Simulation summary

Ge1 Zr2 [No. 140] was studied in r2SCAN, where its volume equals 20.0 Å³ per atom. double perovskite Sr₂LuRuO₆ was studied in r2SCAN, where its volume equals 13.3 Å³ per atom. In experiments on it, the volume is 13.36 Å³/atom (diffraction). Within r2SCAN+U, Cu1 Fe1 O6 Pr2 [No. 14] is found to have a volume of 11.7 Å³ per atom. Within r2SCAN, Ba2H3I [P-3m1] is found to have a volume of 23.8 Å³ per atom.